LDA predicts that 1T''-vanadium(IV) telluride (sheared by +1.8% between the [100] and [010] axes) has a theoretical VBM–CBM gap of 0.00 eV.
r2SCAN predicts that orthorhombic Al₂CoSO₈ (Cmmm) (+0.8% biaxial strain parallel to (001)) has a maximum local spin moment of 0.770 Bohr magnetons, a strain energy per atom of 1.277 meV/atom and a ⟨σ∥⟩ (tension positive) of 3.520 GPa.
B1WC gives SrTiIrAl (F-43m) (remark: without LO-TO splitting) an ω_max(Γ) of 286 1/cm.
TASK predicts that rhombohedral Bi (R-3m) (+2% biaxial strain in the (10-10) plane) has an electronic density of states near the Fermi level (within about 0.2 eV) of 0.048 states/eV per atom.
r2SCAN gives NbW2Mo3Co7 (R3m) (-1.2% biaxial strain in the (0001) plane) an average volume per atom of 12.8 Å³ per atom.
HSE06 gives tetragonal AgAlSe₂ (silver aluminum diselenide) (P4̄m2) an average volume per atom of 24.7 Å³ per atom. In the lab, AgAlSe2 (I-42d) shows a volume of 23.83 Å³/atom (diffraction).
HSE06 gives cinnabar mercuric telluride an a of 4.730 Å, a c-axis lattice parameter of 10.34 Å, a D_calc of 8.162 g cm⁻³, an average nearest-neighbour interatomic distance of 2.699 Å, a shortest Hg–neighbor distance in the first coordination shell of 2.699 Å and a distance from Hg to its farthest first-shell neighbor of 2.699 Å. As measured, HgTe (F-43m) has a density of 8.081 g/cm³ (single crystal, 290 K).
r2SCAN predicts that orthorhombic NiCo₄Ru (Amm2) (remark: doubtful: it includes the strain energy of another functional's geometry) has a formation energy from the elements of 0.10 eV per atom.
WC predicts that rhombohedral IrCsF₆ (R3̄m) has a magnetic moment per atom of 0.25 μB per atom.
r2SCAN+D4 gives triclinic C₁₁H₁₇NO₃ (P1) (remark: doubtful) a conduction-band effective mass of 4.47 mₑ.
r2SCAN+rVV10 predicts that Co3CuAl4 (P3m1) has a D_calc of 5.604 g cm⁻³, an average nearest-neighbour interatomic distance of 2.501 Å, an a of 2.678 Å, a c-axis lattice parameter of 16.62 Å and a mean distance between the Al site and its first-shell neighbors of 2.624 Å.
WC gives tetragonal SnMg₂GeP₄ (I4̄) a formation energy from the elements of -0.31 eV per atom.
SOGGA predicts that trigonal Al₂CrTa₃C₂ (P3m1) (+1% biaxial strain parallel to (0001)) has a theoretical VBM–CBM gap of 0.00 eV.
r2SCAN gives rhombohedral Pb₃Si₁₃ (R3m) (uniaxial strain ∥ [0001]: +1.5%) an average volume per atom of 23.5 Å³ per atom.
r2SCAN gives SrCa5Pt3Li3 (Cm) (at 0.5 GPa) an average volume per atom of 27.9 Å³ per atom.
HSE06 gives cubic AlFeLa₂Se₆ (Fm3̄m) (remark: doubtful: the run may have ended in a false, metastable or unconverged electronic or spin state) a maximum local spin moment of 3.572 Bohr magnetons.